{"compound": "AlAs", "method": "PBEsol on HSE06 bands + SOC", "directionally averaged electron mobility at 300 K [cm² V⁻¹ s⁻¹]": 476.2, "p-type carrier mobility at 300 K (orientational average) [cm² V⁻¹ s⁻¹]": 201.1, "experiment": "electron mobility 180 cm²/(V s) (cubic, 300 K), hole mobility 105 cm²/(V s) (300 K)"}
{"compound": "Zn5S2SeTe2", "space_group": "Cm", "method": "SevenNet-0 (machine-learned potential)", "arithmetic mean of the Voigt and Reuss shear moduli [GPa]": 17.30, "Young's modulus (Voigt–Reuss–Hill average) [GPa]": 46.91, "Poisson's ratio (Voigt–Reuss–Hill average)": 0.356, "aggregate compressional wave velocity VP [km s⁻¹]": 3.956, "isotropic aggregate VS [km s⁻¹]": 1.873, "Debye temperature ΘD from the average sound velocity [K]": 216.2}
{"compound": "Ca2ZnCd3Ga2Al2", "space_group": "C2", "method": "r2SCAN+D3(BJ)-ATM", "remark": "doubtful: it includes the strain energy of another functional's geometry", "ΔE_mix vs. Imm2 CaZn2GaAl and Imm2 CaCd2GaAl [meV per atom]": 6.325}
{"compound": "Cd3Be2SSe4", "space_group": "R3m", "method": "HISS", "average volume per atom [Å³ per atom]": 23}
{"compound": "YAu2Ga3", "space_group": "P6/mmm", "system": "on the lattice of YRh2Ga3", "method": "MS0", "computed bandgap [eV]": 0.0}
{"compound": "MgTiPtZn", "space_group": "F-43m", "method": "SOGGA11", "average volume per atom [Å³ per atom]": 16}
{"compound": "InLuZn", "space_group": "P-62m", "method": "rev-vdW-DF2", "remark": "doubtful: the pseudopotential, basis or grid may have caused an error; without LO-TO splitting", "highest optical phonon frequency at Γ [cm⁻¹]": 186}
{"compound": "Mo3Ru", "space_group": "P4/mmm", "system": "at the lattice parameters of Ta3Ru", "method": "OFR2", "DOS within ~0.2 eV of EF [states/eV per atom]": 1.296, "average band velocity magnitude at EF [10⁵ m/s]": 3.104}
{"compound": "Ca2HgF6", "space_group": "Immm", "method": "DFT-PBEsol", "computed bandgap [eV]": 3.0}
{"compound": "Al4PAs3", "space_group": "Pmm2", "method": "evGW@r2SCAN", "computed direct gap Eg,dir [eV]": 2.295}
{"compound": "BaSeI", "space_group": "Immm", "system": "at the lattice parameters of BaTeI", "method": "PET-MAD-S 1.6 (machine-learned potential)", "frequency of the lowest Γ-point optical mode (negative values denote imaginary frequencies) [cm⁻¹]": 40.78}
{"compound": "P", "space_group": "P2/m", "method": "optB88-vdW", "DOS within ~0.4 eV of EF [states/eV per atom]": 0.048}
{"compound": "K5AuBr4", "space_group": "C2/m", "system": "at the lattice parameters of K5AuCl4", "method": "evGW@r2SCAN", "computed direct gap Eg,dir [eV]": 6.439}
{"compound": "InN", "method": "vdW-DF2", "average volume per atom [Å³ per atom]": 17, "experiment": "volume 15.39 Å³/atom (diffraction)"}
{"compound": "Ta4BN", "space_group": "I-4m2", "method": "SevenNet-l3i5 (machine-learned potential)", "elastic stiffness constant C44 [GPa]": 61.41, "Poisson's ratio (Voigt–Reuss–Hill average)": 0.350, "aggregate compressional wave velocity VP [km s⁻¹]": 4.695, "isotropic aggregate VS [km s⁻¹]": 2.258, "Debye temperature ΘD from the average sound velocity [K]": 312.5}
{"compound": "Rb2NbSeCl5", "space_group": "I4mm", "method": "HSEsol", "computed direct gap Eg,dir [eV]": 2.531}
{"compound": "Ti4AgZn", "space_group": "P4/mmm", "method": "TM", "DOS within ~0.4 eV of EF [states/eV per atom]": 0.769}
{"compound": "Ta3NbN4O4", "space_group": "Cm", "method": "DFT-r2SCAN", "average distance between Ta and its 6 nearest neighbours [Å]": 2.059, "average distance between Nb and its 6 nearest neighbours [Å]": 2.048}
{"compound": "RuPtO4", "space_group": "Cmmm", "system": "under 2 GPa pressure", "method": "DFT-HSE06", "remark": "doubtful: the run may have ended in a false, metastable or unconverged electronic or spin state", "frequency of the lowest Γ-point optical mode (negative values denote imaginary frequencies) [cm⁻¹]": -1303}
{"compound": "PtCu", "space_group": "P4/nmm", "method": "DFT-r2SCAN", "average volume per atom [Å³ per atom]": 13}
{"compound": "La2Fe2Al2C", "space_group": "C2/m", "system": "-0.8% biaxial strain in the (001) plane", "method": "SevenNet-l3i5 (machine-learned potential)", "average volume per atom [Å³ per atom]": 18}
{"compound": "In3AlAs3Sb", "space_group": "R3m", "method": "DFT-r2SCAN", "frequency of the lowest Γ-point optical mode (negative values denote imaginary frequencies) [cm⁻¹]": 33.76, "isotropic average of the lattice thermal conductivity tensor at 300 K [W m-1 K-1]": 12.43, "lattice thermal conductivity κ⊥ (normal to c) at 300 K [W m-1 K-1]": 14.30, "κl,avg (300 K, no isotope scattering) [W m-1 K-1]": 12.46}
{"compound": "Pd3FeAg2", "space_group": "P4/mmm", "method": "BLYP", "formation energy from the elements [eV/atom]": -0.1}
{"compound": "BaSr3N4Cl2", "space_group": "P1", "method": "DFT-HSE06", "formation energy from the elements [eV/atom]": -1.2}
{"compound": "hexagonal MnCoGe", "system": "biaxial ε∥ = +1.6%, (10-10) plane", "method": "AM05", "DOS within ~0.2 eV of EF [states/eV per atom]": 0.873, "spin polarization P close to the Fermi level [%]": -32.65, "highest spin moment of any atom [μB]": 2.995, "experiment": "MnCoGe (hexagonal Ni2In-type, P63/mmc): ordered moment 2.4 μB (for Mn, NMR)"}
{"compound": "WGaAl2", "space_group": "I4/mmm", "method": "OFR2", "DOS within ~0.2 eV of EF [states/eV per atom]": 0.637, "average band velocity magnitude at EF [10⁵ m/s]": 3.813}
{"compound": "TlSnGaF6", "space_group": "P3", "method": "rVV10", "bulk modulus B [GPa]": 22}
{"compound": "TiNb5", "space_group": "P-6m2", "method": "PET-OMat-S (machine-learned potential)", "average volume per atom [Å³ per atom]": 18}
{"compound": "Mn2PtGe", "space_group": "P4/mmm", "system": "under uniaxial strain of -3.6% in the [100] direction", "method": "WC", "net magnetic moment μ [μ_B/atom]": 1.5}
{"compound": "BaPt2Al2", "space_group": "I4/mmm", "method": "DFT-r2SCAN", "density ρ [g/cm³]": 8.917, "avg. NN distance rNN [Å]": 2.697, "unit cell dimension a [Å]": 4.241, "c-axis length [Å]": 12.04, "average Al-site bond length (4 nearest neighbors) [Å]": 2.514}
{"compound": "HfWPtS6", "space_group": "P3m1", "method": "OFR2", "remark": "doubtful: it includes the strain energy of another functional's geometry", "formation energy from the elements [eV/atom]": -0.9}
{"compound": "Ta2CrIr", "space_group": "P4/mmm", "method": "DFT-HSE06", "remark": "without LO-TO splitting", "highest optical phonon frequency at Γ [cm⁻¹]": 298}